First-principles data

crystal	symmetry	case	method	remark	result	observed
Cd4SSe2Te	P2/m, No. 10	-	mBEEF	doubtful: it includes the strain energy of another functional's geometry	E_f -0.43 eV/atom	-
MnCo7	Fm-3m	+1% biaxial strain in the (110) plane	r2SCAN	-	net spin moment 1.94 Bohr magnetons per atom	-
Al7PAs2Sb4	R3m, No. 160	at 6 GPa	evGW0@PBEsol	-	calculated Eg (direct) 1.322 eV	-
AuRbF6	R-3, No. 148	+0.5% biaxial strain in the (0001) plane	HSE06	-	a-axis lattice constant 7.841 Å; c 7.728 Å; mass density 4.800 g/cc; smallest first-neighbour distance of rubidium 3.054 Å; longest center-to-vertex distance in the Rb coordination polyhedron 3.130 Å	unstrained AuRbF6 (R-3): a = 7.638 Å (powder X-ray diffraction)
W4S4Te3Se	Cm	-1.6% uniaxial strain along [010]	HSE06+D3(BJ)	-	calculated energy gap 0.30 eV	-
titanium disulphide (TiS2)	-	atomically thin sheet	r2SCAN	-	E_vac − E_CBM 5.75 eV	-
ilmenite-type ZnTiO3	R-3	+1% biaxial strain in the (0001) plane	HSEsol	-	calculated energy gap 4.74 eV	unstrained ZnTiO3 (R-3): band gap 3.1 eV
BiGaTe2	R-3m, No. 166	-	GAM	-	orientationally averaged effective hole mass (harmonic average) 0.155 mₑ	-
MgZn2SeTe2	P3m1	-	PBEsol	-	mass density 4.907 g/cc; mean NN distance 2.587 Å; a-axis lattice constant 4.260 Å; c 10.54 Å; mean Mg-site bond distance (CN = 4) 2.678 Å	-
AgZr2	I4/mmm, No. 139	-	LDA	-	DOS near EF (about ±0.2 eV) 0.684 states/eV per atom; mean carrier speed at the Fermi energy 3.919 10⁵ m/s	-
TaSiGe	P3112, No. 151	-1.6% uniaxial strain along [0001]	HSE06	-	atomic volume 15.0 A^3/atom	-
Ru8Si	I4/mmm	-	HSE06	-	E_f -0.01 eV/atom	-